Computed values

Measurements on undoped SrTiO3 (cubic perovskite, Pm-3m) find a band gap of 3.25 eV.
Task: estimate the hybrid DFT (HSE06) result for P substituting for Ti in cubic SrTiO3 [Pm-3m] (1 in 8).
Answer: calculated largest gap near E_F 3.447 eV and calculated occupied-unoccupied gap 0.000 eV

Q: What does PET-MAD-S 1.6 (machine-learned potential) give for Pb5HgTe6 [#12]?
A: The min. optical phonon freq. at Γ (imag. as negative) is 20.40 cm⁻¹.

Task: estimate the hybrid DFT (HSE06) result for Ag7Cu3 [#123] (remark: doubtful: it includes the strain energy of another functional's geometry).
Answer: formation energy 0.03 eV per atom

Task: estimate the BLYP result for TaV2Ir3Rh3Co3 [#2].
Answer: formation energy -0.39 eV per atom

Q: What does DFT (r2SCAN) give for a (100) film of PtSi (about 8 Å thick)?
A: The electronic DOS in a window of about ±0.2 eV centered on the Fermi energy is 0.329 states/eV per atom.

Task: estimate the r2SCAN+D3(BJ) result for a sheet of Sn3GeSSe7 [Cm] (1 layer).
Answer: formation energy -0.31 eV per atom

Task: estimate the PET-MAD-S 1.6 (machine-learned potential) result for Mg5Rh4Pt [#123].
Answer: average volume per atom 14.8 A^3/atom

Q: What does DFT (r2SCAN) give for an Y3NiAl3Ge2(10-10) slab [#189] (11.9 Å film)?
A: The vacuum work function is 3.05 eV.

Task: estimate the hybrid DFT (HSE06) result for thallium at the aluminum position (TlAl) in Co2AlSi2 [#164] (1 in 6).
Answer: substitution energy 3.70 eV

Task: estimate the DFT (LDA) result for a Nb6Mn5Ru(001) slab [#71] (19.4 Å film).
Answer: electronic DOS in a window of about ±0.2 eV centered on the Fermi energy 0.599 states/eV per atom

Experiment gives Sr2RuO4 (I4/mmm) a volume of 13.75 Å³/atom (diffraction).
Q: What does DFT (r2SCAN) give for layered perovskite Sr2RuO4 [I4/mmm]?
A: The average volume per atom is 13.6 A^3/atom.

Q: What does hybrid DFT (HSE06) give for the (11-20) surface of CoPtNi2Si5 [P3m1] (3.7 Å film)?
A: The net magnetization is 0.20 μ_B/atom.